[GGA-PBEsol] aluminum nitride: Voigt–Reuss–Hill shear modulus = 119.8 GPa, polycrystalline Young's modulus (Hill) = 300.2 GPa, Γ-point frequency of the computational cell's topmost phonon branch = 719.0 cm-1, ν (Hill average) = 0.253, vL (polycrystal) = 10.55 km/s, transverse elastic wave velocity in the polycrystal = 6.069 km/s [experimental value: shear modulus = 137 GPa (ceramic, 298 K, hot-pressed), Young's modulus = 345 GPa (bulk value), Poisson's ratio = 0.234 (ceramic, sample density 3.254 g/cm3), longitudinal speed of sound = 10.4 km/s, transverse speed of sound = 6333 m/s (wurtzite)]
[rigid-ion Morse (force field)] ZnO in F-43m, +1.5% biaxial strain in the (001) plane: V/N = 11.7 Å³/atom [experimental value: unstrained ZnO (P63mc): volume = 11.90 Å³/atom (293 K, diffraction)]
[GGA-PBEsol] PdNiSn2 in P-3m1: lowest optical phonon frequency at Γ (imaginary shown as negative) = 135.3 cm-1, basal-plane ρe-ph at room temperature = 6.354 μΩ-cm, c-axis ρe-ph at room temperature = 18.96 μΩ-cm, electron-phonon coupling constant λ = 0.341, electron mean free path λ (300 K) = 11.96 nm
[GGA-PBEsol] α-tin, ε_biax = +3% in the (001) plane: V/N = 35.8 Å³/atom [experimental value: unstrained Sn (Fd-3m): volume = 34.19 Å³/atom (diffraction)]